{"formula": "Pd2TlTe", "sg": "Pbcm", "xc": "r²SCAN+rVV10", "E_form of the lowest-energy stoichiometric antisite pair [eV]": -0.26}
{"formula": "CoGe4Ni3", "sg": "Pm", "xc": "PBEsol", "E_f [eV atom⁻¹]": -0.4}
{"formula": "AgCdCuS4Si", "sg": "I-4", "xc": "r2SCAN", "optical dielectric constant calculated with r2SCAN": 6.48}
{"formula": "Bi2LaLi2Na", "sg": "P-3m1", "case": "Zn_i", "xc": "the study of a defect (r²SCAN+rVV10, against HSE06's band edges)", "E_form (mid-gap Fermi level, growth conditions favoring the defect) [eV]": 1.65, "formation energy of the interstitial with the Fermi level at midgap, referenced to the pure element [eV]": 1.59}
{"formula": "Fe5Ni4(105) surface", "sg": "I4/mmm", "xc": "r2SCAN", "surface formation energy [J/m^2]": 2.5}
{"formula": "Fe4Tc", "sg": "Fmmm", "xc": "r2SCAN", "magnetic moment [Bohr magnetons per atom]": 0.0}
{"formula": "Sc4CuS2", "sg": "P63/mmc", "xc": "r2SCAN", "volume per atom [Å³/atom]": 19}
{"formula": "Co2Fe7", "sg": "P-3m1", "xc": "r2SCAN", "bulk modulus [GPa]": 195}
{"formula": "CoNi6Zr2", "sg": "C2/m", "xc": "r2SCAN", "volume per atom [Å³/atom]": 13}
{"formula": "Al3Ta(001) surface", "sg": "C2/m", "case": "slab: large", "xc": "r2SCAN", "Ead of H using r²SCAN [eV]": 0.19, "adsorption energy of OH calculated with the r²SCAN functional [eV]": -1.034, "E_ads(H) − E_ads(OH) (r²SCAN) [eV]": 1.22}
{"formula": "LiMgPO4", "sg": "Pnma", "xc": "r2SCAN", "bulk modulus [GPa]": 97}
{"formula": "NaAlSi3O8", "sg": "P-1", "case": "neutral O vacancy, O-rich", "xc": "r2SCAN", "formation energy [eV]": 5.6}
{"formula": "Sb14Te13S8", "sg": "R-3", "xc": "HSE06 with spin-orbit coupling", "calculated electronic band gap [eV]": 0.2}
{"formula": "C2I9La5", "sg": "P-1", "xc": "r²SCAN+rVV10", "volume per atom [Å³/atom]": 36}
{"formula": "As2S3", "sg": "P21/c", "xc": "HSE06+D3", "volume per atom [Å³/atom]": 22, "experiment": "volume 23.14 Å³/atom (diffraction)"}
{"formula": "GeTe2", "sg": "P-3m1", "xc": "vdW-DF-cx", "magnetic moment [Bohr magnetons per atom]": 0.0}
{"formula": "N4Ni7Sr3(001) surface", "sg": "Immm", "xc": "r2SCAN", "Ead of O using r²SCAN [eV]": -0.59, "Ead of C using r²SCAN [eV]": 2.91, "carbon adsorption energy minus oxygen adsorption energy with the r2SCAN meta-GGA functional [eV]": 3.496}
{"formula": "x-Ca2SiO4", "sg": "P21/c", "xc": "r2SCAN", "elastic shear modulus [GPa]": 26, "Young's modulus [GPa]": 70, "experiment": "Ca2SiO4 (phase not stated): Young's modulus 140 GPa"}
{"formula": "CNTi4", "sg": "Imma", "xc": "PBEsol", "bulk modulus [GPa]": 155}
{"formula": "Cu4FeSe4(112) surface", "sg": "I-42m", "xc": "r2SCAN", "Ead of H using r²SCAN [eV]": 0.00}
{"formula": "2H-AgGaO2", "sg": "P63/mmc", "xc": "r²SCAN+rVV10", "E_f [eV atom⁻¹]": -1.5}
{"formula": "CoF48Na8Ni8Tl7(110) surface", "sg": "P312", "xc": "r2SCAN", "surface formation energy [J/m^2]": 0.8}
{"formula": "C3Hf2V2", "sg": "C2/m", "case": "N_i", "xc": "r2SCAN", "binding energy (BE) of one additional N atom [eV]": 1.39, "relaxation volume of one N interstitial [Å^3]": 0.6, "M_tot(host cell + one N atom) − M_tot(host cell) [Bohr magnetons]": 0.00}
{"formula": "NdCu3S3", "sg": "P-31m", "xc": "HSE06", "bulk modulus K at the HSE06 level [GPa]": 75, "modulus of rigidity from HSE06 [GPa]": 36, "HSE06 Young's modulus [GPa]": 93}
{"formula": "Ga7N8Sc(021) surface", "sg": "Cm", "xc": "r²SCAN+rVV10", "surface formation energy [J/m^2]": 1.9}
{"formula": "Cd3ZnSe4", "sg": "P-43m", "xc": "r²SCAN+rVV10", "volume per atom [Å³/atom]": 27}
{"formula": "Ba15CaCu8O24", "sg": "C2", "xc": "HSE06", "E_f [eV atom⁻¹]": -2.0}
{"formula": "SbTaTi", "sg": "I4/mmm", "xc": "LDA", "magnetic moment [Bohr magnetons per atom]": 0.0}
{"formula": "C2HN7O6", "sg": "P21/c", "xc": "r²SCAN+rVV10", "volume per atom [Å³/atom]": 11, "experiment": "volume 11.85 Å³/atom (100 K, diffraction)"}
{"formula": "Au4Ge2La(010) surface", "sg": "Cmmm", "xc": "r2SCAN", "r2SCAN-calculated energy of nondissociative adsorption of NH3 [eV]": -0.85}
{"formula": "GdO4V2", "sg": "Imma", "xc": "HSE06", "volume per atom [Å³/atom]": 11}
{"formula": "Fe15Pt40Sc", "sg": "P1", "xc": "r2SCAN", "magnetic moment [Bohr magnetons per atom]": 1.1}